DFT results

formula  symmetry  case  theory  remark  result  measured
tetragonal PbCdF4  P4/mmm  -  DFT (PBEsol)  -  calculated band gap 2.77 eV  -
NaLaHf2O6  Amm2  at 4 GPa  DFT (PBE)  doubtful  electron effective mass 1.11 m_e  -
Zn2SnHfO6  R3  -  MACE-MPA-0 (machine-learned potential)  -  shear modulus (Hill average) 78.87 GPa; Young's modulus (Hill average) 197.2 GPa; elastic constant C11 277.3 GPa; elastic constant C12 107.6 GPa; elastic constant C13 70.54 GPa; elastic constant C33 174.1 GPa  -
monoclinic Li2Pt7Pd7  C2  (001)-plane biaxial strain: +1%  DFT (PBEsol)  -  volume 14.5 Å³/atom  -
hexagonal NbN  P6_3/mmc  constrained to the HfN lattice  LDA (VWN)  doubtful  mean Fermi velocity 4.849 10⁵ m/s  -
rhombohedral SnGeSi6  R3m  -  DFT-LDA  -  volume 21.5 Å³/atom  -
trigonal Mo2SeS3  P3m1  -  rev-vdW-DF2  -  hole mass (harmonic mean over directions) 0.855 m_e  -
rhombohedral Al2Ni3P  R-3m  -  DFT (PBE)  -  density 5.943 g/cm³; mean distance to the nearest neighbour 2.363 Å; lattice constant a 4.911 Å; lattice constant c 10.47 Å; mean distance from the Al site to its 16 nearest neighbours 2.789 Å  -
chalcopyrite AgAlSe2  -  (110)-plane biaxial strain: +1.5%  DFT (PBE)  -  volume 25.7 Å³/atom  unstrained AgAlSe2 (I-42d): volume = 23.83 Å³/atom (diffraction)
rhombohedral Mg2SnSiO6  R3  uniaxial strain ε = +3% along [0001]  DFT (PBEsol)  -  lattice constant a 5.021 Å; lattice constant c 14.03 Å; density 4.737 g/cm³; mean distance to the nearest neighbour 1.890 Å; shortest distance from Sn to its first shell of neighbours 2.027 Å; longest distance from Sn to its first shell of neighbours 2.115 Å  -
Hf3Zr2S3Se7  P3m1  -  MACE-MPA-0+D3(BJ) (machine-learned potential)  -  elastic constant C44 10.24 GPa; Poisson's ratio (Hill average) 0.200  -
Ba2ScSbO6  P4/mmm  -  DFT (PBE)  -  electron effective mass 0.36 m_e  -